DFT results

## vanadium(IV) sulfide (VS2), neutral v_V defect in a sheet, cell size N_atoms = 36
DFT-PBEsol results
DOS within ~0.4 eV of E_F: 0.521 states/eV per atom
spin polarisation in the vicinity of the Fermi level: 4.02 %
net spin magnetic moment per cell: 2.503 μ_B
maximum spin magnetic moment on a single atom: 0.413 μ_B

## Mo2AsP (Pmc21)
DFT-PBE results
V/N: 15.5 Å³/atom

## CoNiSnSi (P4mm), (110) surface, 9.1 Å film
DFT (LDA) results
mean nearest-neighbour distance: 2.302 angstrom
film thickness measured between the outermost atomic centers: 7.461 angstrom
closest atom–atom distance: 2.184 angstrom

## Ga2AlN2P (P3m1), Zn_Al defect (3-fold site), site fraction 1/6
DFT-PBEsol results
DOS within ~0.4 eV of E_F: 0.062 states/eV per atom

## Bi3SbTe6, sheet
HSE03 results
remark: doubtful
CBM depth below vacuum: 4.27 eV

## BeZn3S3Se (R3m), neutral S vacancy (next to 3 Be and 1 Zn), 32-atom cell
DFT-PBEsol results
mean outward displacement of first-shell atoms from the defect site: -0.040 angstrom
maximum change in position of a host atom: 0.800 angstrom

## Ga2AlBAs4 (P3m1)
DFT (r2SCAN) results
remark: doubtful: it includes the strain energy of another functional's geometry
E_form: -0.24 eV atom⁻¹

## ZrTiSeS5 (Pm), 2D slab, N = 2 layers
DFT (LDA) results
remark: doubtful
CBM depth below vacuum: 5.72 eV

## holmium monobismuthide (HoBi) (Fm-3m)
PBE+U results
total magnetic moment per atom: 1.89 Bohr magnetons per atom

## B2 MgAu (Pm-3m), (110) surface, 14.0 Å film
DFT-PBE results
DOS within ~0.2 eV of E_F: 0.302 states/eV per atom

## trisodium orthovanadate (Na3VO4) (I-42m), (100) slab, film thickness 7.5 Å
DFT (LDA) results
remark: doubtful: it includes the strain energy of another functional's geometry
surface energy σ: 0.98 J/m^2

## chalcopyrite CuInSe2 (I-42d), (110) surface, 8.1 Å film
DFT (LDA) results
CBM depth below vacuum: 4.67 eV
observed: CuInSe2 (chalcopyrite, I-42d): electron affinity 4.7 eV

## KLaTi2O6 (Pmm2), N substituting for O (site 4 of 4), 1 in 24
DFT-PBE results
net spin magnetic moment per cell: 1 μ_B
maximum spin magnetic moment on a single atom: 0.782 μ_B

## HfSn3O8 (C2/m), F_O defect (site 3 of 3), site fraction 1/16
DFT (LDA) results
length of lattice vector a: 9.559 angstrom
lattice parameter b: 6.459 angstrom
cell parameter along the c axis: 4.780 angstrom
⟨d_NN⟩ (dopant site, 3-fold coordination): 2.167 angstrom
volumetric strain based on volume per atom: 2.540 %

## (110) L10-ordered MnGa surface, film thickness 11.5 Å
DFT-PBE results
surface energy σ: 1.41 J/m^2

## (001) ordered Ge0.5Si0.5O2 surface (P-421m), film thickness 11.1 Å
DFT (LDA) results
ionization potential (IP): 6.62 eV

## LaAgCoGe2 (I-4m2)
MACE-MPA-0 (machine-learned potential) results
V/N: 19.3 Å³/atom

## GaAlO3 (R32), N_O defect (site 1 of 2), site fraction 1/24
HSE06@PBE results
calculated widest band gap in the vicinity of the Fermi level: 2.646 eV
calculated HOMO-LUMO gap: 2.542 eV
net spin magnetic moment per cell: 1 μ_B
maximum spin magnetic moment on a single atom: 0.264 μ_B
observed: GaAlO3 (alloy, R-3c): band gap 6.45 eV (film, XPS energy-loss onset)

## mercury(II) telluride (HgTe) (F-43m), (110) slab, film thickness 11.5 Å
DFT (r2SCAN) results
surface energy σ: 0.16 J/m^2

## CrCS (Pmn21)
SevenNet-l3i5 (machine-learned potential) results
remark: doubtful: it relaxed to a cell whose proportions differ from the given one's by over 8%
bulk modulus: 145 GPa

## Al2CS (R3m)
DFT-PBEsol results
remark: doubtful: it includes the strain energy of another functional's geometry
E_form: -0.45 eV atom⁻¹

## silicon(IV) oxide (SiO2), (100) surface slab, approx. thickness 10 Å, Se instead of the outermost O
revPBE results
E_vac − E_F: 3.52 eV

## HfZrSi2O8 (I-4m2), neutral V_O defect (site 2 of 2), 36-atom supercell, elemental reference states
MACE-MPA-0 (machine-learned potential) results
ΔE_f: 5.52 eV

## MoSSe (P3m1), 2D slab, N = 2 layers
PBE+D3(BJ) results
mean nearest-neighbour distance: 2.446 angstrom
vertical distance between the top and bottom atoms: 9.538 angstrom
mean layer spacing: 6.352 angstrom